Computed values

LDA run on monoclinic O2Zr finished: volume = 11.4 Å³/atom [experimental value: volume 11.72 Å³/atom (diffraction)]
r²SCAN run on Zn2SSe (P3m1), +1% biaxial strain in the (0001) plane finished: hole conductivity effective mass (directional harmonic mean) = 0.377 m_0, E_strain = 1.884 meV atom⁻¹, mean biaxial stress (tension positive) = 1.408 GPa
SevenNet-l3i5 (machine-learned potential) run on AlN3Sc2 (I4/mmm) finished: ΔH_f = -1.60 eV per atom
PET-OMat-S (machine-learned potential) run on CdMgNi4O8 (I-4m2) finished: B_0 = 129 GPa
EAM (force field) run on Pt3Ta (Pmmn), (001)-plane biaxial strain: -1% finished: E_strain = 1.777 meV atom⁻¹, mean biaxial stress (tension positive) = -1.739 GPa
PBEsol run on FeNaO2 (C2/m) finished: unit-cell parameter a = 5.337 Å, unit-cell parameter b = 2.945 Å, lattice constant c = 5.589 Å, density = 4.432 g/cc, average distance from each atom to its closest neighbor = 2.086 Å, β (conventional cell) = 109.0 deg [experimental value: FeNaO2 (phase not stated): density 4.05 g/cm³]
SevenNet-0+D3(BJ) (machine-learned potential) run on Zn2GeO4 (I-42d) finished: ΔH_f = -1.62 eV per atom
PBE run on AlBN4Y2 (Cm), at p = 7.5 GPa finished: volume = 12.5 Å³/atom
PBEsol run on Al2As3GaIn3P3 (Cm) finished: electron effective mass = 0.07 m_0
revPBE run on NiPdPtRu3 (Pmm2), in the unit cell of Fe3PtPdNi finished: electronic DOS in a window of about ±0.2 eV centered on the Fermi energy = 1.380 states/eV per atom
PBE run on B2 ZnY (Pm-3m) finished: density = 5.586 g/cc, average distance from each atom to its closest neighbor = 3.100 Å, unit-cell parameter a = 3.580 Å, mean bond length between the Y site and its 8 nearest neighbours = 3.100 Å [experimental value: a = 3.578 Å (diffraction)]
PBE run on BrFNa2 (Pmmn) finished: computed bandgap = 3.26 eV
PBE+U run on Fe3O12SrV4 (C2/m) finished: net magnetization = 0.20 Bohr magnetons per atom
PBEsol run on CdHg3Mg2O6 (R3), (0001)-plane biaxial strain: -1% finished: unit-cell parameter a = 5.921 Å, lattice constant c = 17.70 Å, density = 7.958 g/cc, average distance from each atom to its closest neighbor = 2.057 Å, smallest first-neighbour distance of cadmium = 2.134 Å, longest Cd–neighbour distance in the first coordination sphere = 2.222 Å
PBE run on rock-salt OSr (Fm-3m), at p = 10 GPa (remark: without LO-TO splitting) finished: ω_max(Γ) = 262 cm⁻¹ [experimental value: OSr (Fm-3m) at ambient pressure: highest zone-centre phonon 224.2 cm⁻¹ (TO mode)]
MACE-MPA-0 (machine-learned potential) run on TaNSe (P21/c) finished: min. optical phonon freq. at Γ (imag. as negative) = 76.13 cm⁻¹
PBE0@PBE run on defect chalcopyrite CdAl2Te4 (I-4), +1% uniaxial strain along [100] finished: computed bandgap = 2.93 eV
SCAN run on CrO4V-III, -1.5% uniaxial strain parallel to [001] finished: electron effective mass = 1.12 m_0
PBE run on Hf4N7NbZr2 (C2/m), -1.5% uniaxial strain parallel to [001] finished: longest Zr–neighbour distance in the first coordination sphere = 2.355 Å, mean strain normal to the load axis = 0.479 %
SevenNet-0 (machine-learned potential) run on alpha-AlCaF5 finished: volume = 13.6 Å³/atom [experimental value: volume 13.09 Å³/atom (diffraction)]
PET-OMat-S (machine-learned potential) run on C2NNbW2 (P3m1), (0001)-plane biaxial strain: +3% finished: E_strain = 44.43 meV atom⁻¹, mean biaxial stress (tension positive) = 20.71 GPa
PET-OMat-S (machine-learned potential) run on AuCu5Sn2 (Amm2) finished: G_VRH = 27.40 GPa, Hill Young's modulus E_H = 75.37 GPa
PBE+D3(BJ) run on GaIn3SSe3 (P3m1), (0001)-plane biaxial strain: +0.8% finished: min. optical phonon freq. at Γ (imag. as negative) = 22.74 cm⁻¹
BLYP run on Cs2LiLaI6 (Fm-3m) finished: ΔH_f = -1.76 eV per atom
SevenNet-0 (machine-learned potential) run on B2C6K (Amm2), +1.5% uniaxial strain parallel to [010] finished: volume = 14.2 Å³/atom
WC run on Co3S4 (Fd-3m) finished: volume = 13.8 Å³/atom [experimental value: volume 14.91 Å³/atom (diffraction)]
PBE+D4 run on BaCO3 (P63/mmc) finished: computed minimum direct band gap = 4.197 eV
PET-MAD-S 1.6 (machine-learned potential) run on AlGa2N2Sb (Cm) finished: G_VRH = 58.72 GPa, Hill Young's modulus E_H = 149.0 GPa, ν_H = 0.269, aggregate compressional wave velocity V_P = 5.699 km/s, polycrystalline shear wave velocity = 3.203 km/s, θ_D from elastic constants = 427.5 K
vdW-DF-cx run on Al3O6Ti (R3) finished: electronic DOS in a window of about ±0.2 eV centered on the Fermi energy = 0.467 states/eV per atom, spin polarization P close to the Fermi level = 100 %, largest single-site spin moment (m_max) = 0.853 μB
PBEsol run on In2NAs (R3m) finished: volume = 21.2 Å³/atom
PET-OMat-S (machine-learned potential) run on bcc Fe (Im-3m), +2.25% uniaxial strain along [110], other dimensions held finished: E_strain = 4.272 meV atom⁻¹, tension-positive uniaxial stress = 5.229 GPa
SevenNet-l3i5 (machine-learned potential) run on Mg3O7Zn4 (R3m), (11-20)-plane biaxial strain: -1% finished: E_strain = 1.631 meV atom⁻¹, mean biaxial stress (tension positive) = -2.107 GPa